Computed values

Ag2Sc in I4/mmm, No. 139 (+0.5% uniaxial strain along [110]) was studied in r2SCAN+rVV10, where its density of states within about 0.2 eV of the Fermi level equals 0.384 states/eV per atom. A free-standing 2D crystal of ZrWSe4 was studied in vdW-DF-C09, where its work function equals 5.77 eV. A free-standing 2D crystal of Sb2Se2Te (+0.75% uniaxial strain in its plane, at right angles to a shortest lattice vector) was studied in HSE06@PBE, where its calculated band gap equals 1.19 eV. orthorhombic CaCl2 in Pnnm, No. 58 (-1% biaxial strain in the (100) plane) was studied in DFT-HSE06, where its calculated smallest direct gap equals 6.997 eV. As measured, unstrained CaCl2 (Pnnm) has a band gap of 10.5 eV (single crystal, XPS and quantum yield). Ru2TaTi in P4/mmm, No. 123 was studied in MACE-MPA-0 (machine-learned potential), where its formation energy equals -0.56 eV per atom. Within PET-OMat-S (machine-learned potential), cubic ScN (-1.2% uniaxial strain along [110]) is found to have an energy relative to the unstrained cell of 1.987 meV/atom and a uniaxial stress, positive in tension of -4.598 GPa. InGaPAs in P3m1 (+3% biaxial strain in the (0001) plane) was studied in PBE0, where its calculated band gap equals 1.03 eV. CuO in P42/mmc, No. 131 (at 8 GPa) was studied in PBE+D3(BJ), where its density of states within about 0.2 eV of the Fermi level equals 0.553 states/eV per atom and its mean Fermi velocity equals 3.008 10⁵ m/s. Within PET-MAD-S 1.6 (machine-learned potential), In2Al2Ba3 in Immm, No. 71 is found to have a volume of 36.7 Å³ per atom. Within SevenNet-0 (machine-learned potential), ZnMgS2 in P-4m2, No. 115 is found to have a lowest optical phonon at the zone centre (negative if imaginary) of 111.8 cm⁻¹. Within RPBE, GaMg3P in Pm-3m, No. 221 is found to have a bulk modulus of 40 GPa. AlInN2 in P3m1, No. 156 (P3m1 order with 25% unlike pairs) was studied in PET-OMat-S (machine-learned potential), where its volume equals 13.3 Å³ per atom. Within DFT-PBEsol, PbSnSi2Ge4 in Fmm2, No. 42 is found to have a calculated band gap of 0.00 eV. Within DFT-PBE, AlScYN3 in I4mm, No. 107 (remark: without LO-TO splitting) is found to have a highest zone-center phonon of 744 cm⁻¹. Within DFT-PBEsol, NbTaCN in P-6m2, No. 187 (+2% biaxial strain in the (0001) plane, other dimensions held) is found to have a calculated band gap of 0.00 eV. Al2O3 in R3m, No. 160 (-0.75% biaxial strain in the (0001) plane) was studied in HSE06@PBE, where its calculated smallest direct gap equals 6.214 eV. When unstrained Al2O3 (R-3c) is measured, the band gap is 8.8 eV. MoWO4 in Cm, No. 8 was studied in rev-vdW-DF2, where its volume equals 11.3 Å³ per atom. Within MACE-MPA-0 (machine-learned potential), Hg2Cd4STe5 in P3m1, No. 156 (+1% uniaxial strain along [0001]) is found to have an energy relative to the unstrained cell of 0.534 meV/atom and a uniaxial stress, positive in tension of 0.490 GPa. Al2LuYO6 in I-42m, No. 121 (at 10 GPa) was studied in DFT-r2SCAN (remark: without LO-TO splitting), where its highest zone-center phonon equals 855 cm⁻¹. Pb3La in Pm-3m, No. 221 was studied in DFT (LDA) (remark: doubtful), where its mean Fermi velocity equals 5.098 10⁵ m/s. A free-standing 2D crystal of TlI (+6% biaxial strain in its plane) was studied in LDA (VWN), where its calculated band gap equals 2.78 eV. GdKF4 in Pnma, No. 62 was studied in PBE+U, where its calculated gap between filled and empty bands at the mesh's k-points, which can be wider than the band gap (0 if under 0.1 eV) equals 7.02 eV. Sn2CdZnO6 in Cm, No. 8 was studied in DFT-PBE, where its volume equals 14.2 Å³ per atom. A free-standing 2D crystal of SnZrSSe3 (+3.6% uniaxial strain along a shortest lattice vector) was studied in DFT-PBEsol (remark: doubtful), where its work function equals 6.11 eV. Ba4Se3S in Pm-3m, No. 221 was studied in DFT (LDA), where its shear modulus (Hill average) equals 25.79 GPa, its Young's modulus (Hill average) equals 65.27 GPa, its elastic constant C11 equals 110.3 GPa, its elastic constant C12 equals 14.37 GPa and its elastic constant C44 equals 16.58 GPa. Within DFT-PBEsol, ZrHfN2 in P-6m2, No. 187 (remark: doubtful) is found to have a mean Fermi velocity of 5.837 10⁵ m/s. Within WC, Heusler SnCuRh2 in Fm-3m, No. 225 (+3.6% biaxial strain in the (001) plane) is found to have a density of states within about 0.2 eV of the Fermi level of 0.394 states/eV per atom and a mean Fermi velocity of 5.241 10⁵ m/s. Al2Cu6Nb3Ti in P-3m1, No. 164 was studied in DFT-r2SCAN, where its density equals 7.440 g/cm³, its mean distance to the nearest neighbour equals 2.626 Å, its lattice constant a equals 4.296 Å, its lattice constant c equals 10.64 Å and its mean distance from the Cu site to its 8 nearest neighbours equals 2.640 Å. FeCuPCl in Pmm2, No. 25 was studied in DFT (LDA) (remark: doubtful: it includes the strain energy of another functional's geometry), where its formation energy equals -0.06 eV per atom. anti-K2NiF4-type Bi2Ca4O (-3% uniaxial strain along [001]) was studied in DFT-PBEsol, where its volume equals 25.4 Å³ per atom. NiPdSi in P-62m, No. 189 (-1% biaxial strain in the (11-20) plane) was studied in PET-OMat-S (machine-learned potential), where its energy relative to the unstrained cell equals 1.681 meV/atom and its mean in-plane stress, positive in tension equals -2.147 GPa. Al4PSb3 in Pmm2 (+1% biaxial strain in the (001) plane) was studied in DFT-PBEsol, where its calculated smallest direct gap equals 0.574 eV.